Computed values

When trigonal Cd6S9Se2TeZn6 (space group P31m) is calculated with PBEsol, the volume is 23.2 Å³ per atom. When Cs2SrCdAs2 (space group P-4m2) is calculated with r2SCAN, the volume is 36.1 Å³ per atom. When tetragonal Fe5Ir4 (space group I4/mmm) is calculated with MACE-MPA-0 (machine-learned potential), the volume is 13.1 Å³ per atom. When Pt4Bi3SbSe4 (space group Cm) is calculated with PBEsol, the volume is 23.0 Å³ per atom. We ran PET-OMat-S (machine-learned potential) on tetragonal AgAs2Sc (space group P4/nmm) and found that its volume is 19.0 Å³ per atom. We ran HSE06 on BaLaSi2 (space group Cmcm) and found that its volume is 29.0 Å³ per atom. We ran r²SCAN+D3(BJ)-ATM on monoclinic Ag5Au4In (space group C2/m) and found that its volume is 17.6 Å³ per atom. When RbICl (space group P-1) is calculated with SevenNet-0 (machine-learned potential), the volume is 44.2 Å³ per atom. Measurements on USiS (P4/nmm) find a volume of 19.59 Å³/atom (diffraction). When USiS (space group P4/nmm) is calculated with SevenNet-0 (machine-learned potential), the volume is 18.9 Å³ per atom. When monoclinic HSSeV (space group Pm) is calculated with optB88-vdW, the volume is 14.7 Å³ per atom. When triclinic AuInTe4 (space group P-1) is calculated with HSE12s (remark: doubtful), the volume is 30.9 Å³ per atom. We ran HSE06 on monoclinic CaCl6CsMn (space group C2) and found that its volume is 34.1 Å³ per atom. We ran MACE-MPA-0+D3(BJ) (machine-learned potential) on GeNiTi half-Heusler and found that its volume is 14.6 Å³ per atom. When monoclinic AsBa3La3P2Se3 (space group Cm) is calculated with PBEsol, the volume is 31.1 Å³ per atom. When hexagonal Co2Mo (space group P63/mmc) is calculated with EAM (force field), the volume is 13.0 Å³ per atom. When monoclinic Ba3CaO6Sr2 (space group C2) is calculated with rigid-ion Morse (force field), the volume is 18.2 Å³ per atom. We ran r2SCAN on Zr2AgZn6 (space group P6/mmm) and found that its volume is 16.5 Å³ per atom. When hexagonal B2La (space group P6/mmm) is calculated with r2SCAN, the volume is 13.8 Å³ per atom. When PdAu8Zn6 (space group R-3) is calculated with PBEsol, the volume is 16.7 Å³ per atom. We ran vdW-DF-C09 on monoclinic Cl4HfI2Tl2 (space group C2/m) and found that its volume is 30.3 Å³ per atom. When tetragonal C4NbTa4 (space group I4/m) is calculated with PET-OMat-S (machine-learned potential), the volume is 12.3 Å³ per atom. We ran r2SCAN on trigonal CGe4Sn3 (space group P3m1) and found that its volume is 24.0 Å³ per atom. We ran r²SCAN+rVV10 on BaRhCoSn2 (space group P4/nmm) and found that its volume is 22.0 Å³ per atom. We ran LDA on monoclinic ordered Ta0.25Nb0.75Mo (space group P2/m) and found that its volume is 16.0 Å³ per atom. Measurements on Na2O4U (Pccn) find a volume of 14.49 Å³/atom (diffraction). When alpha-Na2O4U is calculated with r²SCAN+D3(BJ), the volume is 13.5 Å³ per atom. We ran r²SCAN+SOC on tetragonal AuHfPt2 (space group P4/mmm) and found that its volume is 17.0 Å³ per atom. We ran r²SCAN+D3(BJ)-ATM on La3Au2 (space group Fmmm) and found that its volume is 28.0 Å³ per atom. When tetragonal RhRuZr4 (space group P4/mmm) is calculated with r²SCAN+rVV10, the volume is 18.9 Å³ per atom. When tetragonal AlMnV4 (space group P4/mmm) is calculated with r²SCAN+rVV10, the volume is 12.9 Å³ per atom. We ran MACE-MPA-0 (machine-learned potential) on tetragonal Ba9Ga4 (space group I4/m) and found that its volume is 42.6 Å³ per atom. We ran MACE-MPA-0 (machine-learned potential) on trigonal IO6PtRb (space group P312) and found that its volume is 17.3 Å³ per atom. We ran MACE-MPA-0 (machine-learned potential) on tetragonal Pb2SSnTe2 (space group I4/mmm) and found that its volume is 32.2 Å³ per atom.